Calculated properties

Experiment gives CoSi (P213) a = 4.443 Å (FeSi type (B20)).
Q: What does vdW-DF3-opt2 give for B20 CoSi [P213]?
A: The unit cell dimension a is 4.414 Å.

Q: What does PBE give for InKSe2 [C2/c]?
A: The formation energy from the elements is -0.92 eV/atom.

Task: estimate the RPBE result for tausonite (strontium titanate) (remark: the highest polar mode's).
Answer: zone-center transverse-optic mode frequency ωTO 490 cm-1

Q: What does HSE06+D3 give for kesterite CZTS?
A: The calculated min. direct gap is 1.54 eV.

In the lab, K2WO4 (C2/m) shows a volume of 18.36 Å³/atom (diffraction).
Task: estimate the r2SCAN+D4 result for K2WO4 [C2/m].
Answer: average volume per atom 18.0 Å³ per atom

Experiment gives SnNbNi2 (Fm-3m) a volume of 14.58 Å³/atom (diffraction).
Task: estimate the r2SCAN0 result for full-Heusler SnNbNi2.
Answer: average volume per atom 14.2 Å³ per atom

As measured, WCl6 (R-3) has a volume of 25.50 Å³/atom (diffraction).
Task: estimate the optB86b-vdW result for tungsten hexachloride (WCl6) [R-3].
Answer: average volume per atom 25.3 Å³ per atom

Task: estimate the PBEsol result for BiCsGeS4 [P21/c].
Answer: unit cell dimension a 6.558 Å, lattice parameter b 6.797 Å, unit-cell parameter c 19.131 Å and unit-cell angle β 112.59 degrees

Experiment gives GaRh (Pm-3m) a formation enthalpy of -146 kJ/mol (give or take 0.024, by direct synthesis calorimetry).
Q: What does SCAN give for CsCl-type GaRh?
A: The formation energy from the elements is -0.71 eV/atom.

In experiments on TaAl3 (I4/mmm), a = 3.85 Å (TiAl3 type (DO22)).
Task: estimate the optB86b-vdW result for D022 TaAl3 [I4/mmm].
Answer: unit cell dimension a 3.845 Å and unit-cell parameter c 8.537 Å

Q: What does r2SCANh give for SnCu2Tl2S4 [Ibam] (on the r2SCAN structure)?
A: The calculated min. direct gap is 1.46 eV.

When Na2SO3 (P-3) is measured, a = 5.451, c = 6.152 Å (hexagonal).
Q: What does r2SCAN+rVV10 give for Na2SO3 [P-3]?
A: The unit cell dimension a is 5.426 Å and the unit-cell parameter c is 5.987 Å.

Task: estimate the revPBE result for V6BaO11 [P63/mmc].
Answer: elastic tensor component C33 243 GPa, elastic tensor component C44 82.9 GPa and elastic tensor component C66 89.1 GPa

In the lab, B2S3 (P21/c) shows a volume of 20.04 Å³/atom (diffraction).
Q: What does r2SCAN+rVV10 give for boron sulfide-I?
A: The average volume per atom is 19.7 Å³ per atom.

In the lab, SrCl2 (Fm-3m) shows an electronic permittivity of 2.86 (single crystal, 300 K, from classical oscillator fit to measured reflectivity, far-infrared reflectivity).
Task: estimate the HSE06 result for fluorite-type strontium chloride (on the r2SCAN+rVV10 structure) (remark: on the structure from r²SCAN+rVV10).
Answer: high-frequency dielectric constant 2.76

Measurements on Ga4Pb4GeS12 (P-421c) find a volume of 23.43 Å³/atom (293 K, diffraction).
Task: estimate the revPBE result for Ga4Pb4GeS12 [P-421c].
Answer: average volume per atom 26.8 Å³ per atom

Task: estimate the HSEsol result for monazite neodymium phosphate (remark: 4f levels left out).
Answer: calculated min. direct gap 7.59 eV

Q: What does LAK give for full-Heusler SnMnNi2?
A: The spin magnetic moment μS on the nickel atom is 0.50 μ_B and the spin magnetic moment μS on the manganese atom is 3.98 μ_B.

When SnGa4Ba4Se12 (P-421c) is measured, the band gap is 2.16 eV (tetragonal).
Q: What does HISS give for SnGa4Ba4Se12 [P-421c] (on the r2SCAN+rVV10 structure)?
A: The calculated Eg is 2.82 eV.

In experiments on WO3 (P21/c), the smallest direct gap is 3.5 eV (direct optical gap, photoelectrochemical).
Task: estimate the revPBE+D3 result for monoclinic tungsten trioxide [P21/c] (remark: D3 may have made this false).
Answer: calculated min. direct gap 1.62 eV

Task: estimate the r2SCANh result for cubic Laves phase Co2Sc (remark: in its own antiferromagnetic order).
Answer: magnetic moment 0.00 μ_B/atom

Q: What does HSEsol give for tetragonal terbium phosphate?
A: The compression modulus is 160 GPa.

Experiment gives RbCl (Fm-3m) an electronic permittivity of 2.17 (rocksalt, long-wavelength electronic).
Task: estimate the revPBE+D3 result for rock-salt RbCl [Fm-3m].
Answer: high-frequency dielectric constant 2.26

Measurements on PbF2 (Fm-3m) find a bulk modulus of 60.17 GPa (fluorite, 298 K, adiabatic, from single-crystal elastic constants, resonance).
Task: estimate the OFR2 result for PbF2 [Fm-3m].
Answer: compression modulus 79 GPa

Q: What does revTPSS give for VNa3B6O13 [P212121]?
A: The formation energy from the elements is -2.35 eV/atom.

Task: estimate the B3LYP result for Mg2EuSb2 [P-3m1] (on the r2SCAN+rVV10 structure).
Answer: calculated Eg 1.57 eV

Measurements on MgY (Pm-3m) find a C44 of 39 GPa.
Q: What does BLYP give for B2 MgY?
A: The elastic tensor component C33 is 47.2 GPa, the elastic tensor component C44 is 33.1 GPa and the elastic tensor component C66 is 33.1 GPa.

In the lab, GaS (P63/mmc) shows a band gap of 2.53 eV (beta polytype, hexagonal, 300 K, photomodulated reflectance).
Q: What does r2SCANh give for 2H-gallium(II) sulfide?
A: The calculated Eg is 2.64 eV.

Q: What does LDA give for bismuth zinc oxyborate (Bi2ZnB2O7) [Pba2]?
A: The isotropic shear modulus is 50.9 GPa, the isotropic Young's modulus is 133 GPa, the ν_iso is 0.307, the elastic tensor component C11 is 188 GPa, the elastic tensor component C12 is 78.0 GPa and the elastic tensor component C13 is 78.4 GPa.

Task: estimate the PBEsol result for strontium thiogallate (SrGa2S4) [Fddd].
Answer: formation energy from the elements -1.21 eV/atom

Task: estimate the revTPSS result for cesium hydroxide (CsOH) [Cmc21].
Answer: unit cell dimension a 4.345 Å, lattice parameter b 11.401 Å and unit-cell parameter c 4.522 Å

Measurements on Ag2NbS8P2 (Pnma) find a volume of 20.92 Å³/atom (diffraction).
Task: estimate the MS2 result for Ag2NbS8P2 [Pnma].
Answer: average volume per atom 21.6 Å³ per atom